{"compound": "Rb2CdGeS4", "space_group": "I-4", "method": "PBEsol", "remark": "without LO-TO splitting", "top optical phonon [cm-1]": 375}
{"compound": "Rb2SeCl4IBr", "space_group": "I4mm", "method": "r²SCANh", "calculated band gap [eV]": 2.42}
{"compound": "CsLiCdSe2", "space_group": "I-4m2", "method": "r2SCAN", "hole mass (harmonic mean over directions) [m_e]": 0.708}
{"compound": "NbTiSi4", "space_group": "C2/m", "method": "HSE06", "density of states within about 0.2 eV of the Fermi level [states/eV per atom]": 0.379}
{"compound": "zirconium copper germanide (Zr2CuGe)", "space_group": "P4/mmm", "method": "MACE-MPA-0 (machine-learned potential)", "remark": "without LO-TO splitting", "top optical phonon [cm-1]": 201}
{"compound": "AlBN2", "space_group": "P-4m2", "system": "at 5 GPa", "method": "SevenNet-0+D3(BJ) (machine-learned potential)", "volume [Å³/atom]": 7.9}
{"compound": "MnPSe", "space_group": "Pmn21", "method": "LDA", "volume [Å³/atom]": 13.9}
{"compound": "Hf2ZrTi6CN2", "space_group": "Cm", "method": "PBEsol", "energy of formation [eV/atom]": -0.90}
{"compound": "Mg3ZrRh4 intermetallic", "space_group": "P4/mmm", "method": "MS1", "energy of formation [eV/atom]": -0.70}
{"compound": "beta-lead(IV) oxide", "system": "(100) plane strained biaxially by +2.4%, remaining dimensions unchanged", "method": "PET-OMAD-S (machine-learned potential)", "remark": "without LO-TO splitting", "top optical phonon [cm-1]": 546, "measured": "unstrained PbO2 (P42/mnm): highest zone-centre phonon = 653 cm⁻¹ (Raman)"}
{"compound": "LaZnGa", "space_group": "P4/nmm", "method": "PET-OMAD-S (machine-learned potential)", "remark": "without LO-TO splitting", "top optical phonon [cm-1]": 186}
{"compound": "Al3PAs2", "space_group": "Imm2", "system": "-1.5% (001) biaxial strain", "method": "r2SCAN", "longest distance from P to its first shell of neighbours [Å]": 2.378, "strain normal to the (001) plane [%]": 1.421}